Simulation summary

compound, symmetry, system, lab value, theory, remark, result
K2Se3Zr, Cmc2_1, -, -, "derived from AMSET without the carriers' screening of phonons (r2SCAN's bands fitted to HSE06's, with spin-orbit coupling), and from the phonons' Boltzmann equation (r2SCAN)", -, "figure of merit zT at 600 K and optimal electron doping, with κl scaled from its 300 K value 0.417"
As4BaPd8, I4/m, -, -, DFT-r2SCAN, -, net magnetization 0.00 μB/atom
Pd7Te, Fm-3m, -, -, "r2SCAN, for the best-conducting or the mean polarisation", above a zero of ε1 at 0.76 eV that is too damped to count, lowest plasmon energy for the most conductive or the average polarisation 20.73 eV
NaInCl4 (sodium tetrachloroindate), C2/m, gap: G0W0, -, the Bethe-Salpeter equation (on r2SCAN's bands), -, "BSE binding energy of the lowest singlet exciton 1.162 eV; first bright exciton energy above S1 52 meV; energy of the first non-dark singlet exciton relative to the lowest singlet 52 meV; total oscillator strength f_tot of the first bright exciton 0.60 per nm³; f_osc (first bright exciton, optimal polarization) 1.8 per nm³; exciton singlet–triplet splitting 309.1 meV"
MgZnS2, Pna21, temperature: 300, -, DFT-HSE06, -, "lattice part of the thermal conductivity parallel to c at 300 K (Boltzmann transport theory, HSE06 hybrid DFT) 13.42 W/m-K"
AuNiY2, Amm2, -, -, DFT-r2SCAN, -, bulk elastic modulus 87 GPa
alpha-strontium phosphate, R-3m, -, -, "r2SCAN, of the electrons alone, at long wavelengths", -, optical birefringence 0.008; refractive index (RI) 1.721
B31 rhodium germanide, -, -, volume = 15.01 Å³/atom (diffraction), "r2SCAN, at 300 K with vibrations", -, V(300 K) from r2SCAN with phonon contributions 15.28 A^3/atom
O2SnSr, Pmmn, -, -, r2SCAN+rVV10, -, theoretical E_gap 1.33 eV
CdTlZr6, Fm-3m, -, -, DFT-r2SCAN, -, shear modulus μ 50 GPa; E-modulus 129 GPa
MgS3Zn2, Cmc2_1, -, -, TASK, -, theoretical E_gap 4.58 eV
Al9BCaO18Zr, P6_3/m, -, -, DFT-r2SCAN, -, shear modulus μ 130 GPa; E-modulus 326 GPa
I2PdTe, P-1, -, -, r2SCAN+rVV10, -, shear modulus μ 11 GPa; E-modulus 28 GPa
Ge2RhSr, Cmcm, -, -, r2SCAN with the coupling to phonons, -, electronic heat capacity coefficient γel (r2SCAN functional) 7.34 mJ/(mol K²)
Ti2GeSi3, Pmmn, -, -, DFT-r2SCAN, -, net magnetization 0.00 μB/atom
CsGaS2-mC16, -, -, -, DFT-HSE06, -, theoretical smallest direct gap 4.44 eV